Simulation summary

We ran r2SCAN meta-GGA on Be4B6O12S (R3c) and found that its ε$_∞$ (r2SCAN) is 3.26. When the (01-12) surface of CaBi3O6 (R-3) is calculated with r2SCAN meta-GGA (remark: perhaps lowered by a distortion), the surface energy σ is 0.28 J m⁻². When the (0 1 1) CaMg$_2$Rh surface (Pnma) is calculated with r2SCAN meta-GGA, the surface energy σ is 0.81 J m⁻². When AlCNSi (P3m1) is calculated with HISS, the calculated HISS band gap is 4.99 eV and the offset of the lowest direct gap above the band gap calculated with HISS is 1.18 eV. When SiS$_2$ (silicon(IV) sulfide) (I$\bar{4}$2d) is calculated with r2SCAN meta-GGA, the E$_f$ is -0.74 eV/atom. In experiments on SiS2 (Ibam), the formation enthalpy is -250 kJ/mol (298 K, thermochemical tables). When Sr4Zr3O10 (Pbca) is calculated with Boltzmann equation in r2SCAN, the fraction of the phonon thermal conductivity carried by interband tunneling at 300 K (r2SCAN BTE) is 35.42 %, the mean ratio of phonon line width to phonon frequency at 300 K (DFT-BTE, r2SCAN) is 3.82 % and the average lattice thermal conductivity at 300 K (r2SCAN) is 2.2 W/(m·K). We ran Boltzmann equation in the hybrid HSE06 on zinc-blende GaAs (F-43m) and found that its relative coherence contribution to the lattice thermal conductivity at 300 K (BTE, HSE06) is 0.28 %, its HSE06 Boltzmann-transport lattice thermal conductivity anisotropy (highest/lowest direction) at 300 K is 1.00, its κ$_L$ along the lowest-κ direction at 300 K (HSE06, BTE) is 45.09 W/(m·K), its phonon ⟨Γ/ω⟩ at 300 K (HSE06, BTE) is 0.48 %, its orientationally averaged κ$_{ph}$ at T = 300 K from the BTE with HSE06 force constants is 45.09 W/(m·K) and its isotropically averaged κ$_{ph}$ for 20 nm grains at 300 K at the HSE06 level is 7.2 W/(m·K). Experimentally, GaAs (F-43m) has a thermal conductivity of 0.45 W/(cm K) (zincblende). We ran r2SCAN meta-GGA on HfMgNi$_4$ (F$\bar{4}$3m) and found that its crystal density is 9.34 g/cm^3, its energy relative to the most stable decomposition products is 2 meV per atom, its cohesive energy per atom is 4.83 eV/atom and its N(E$_F$) is 0.67 per eV per atom.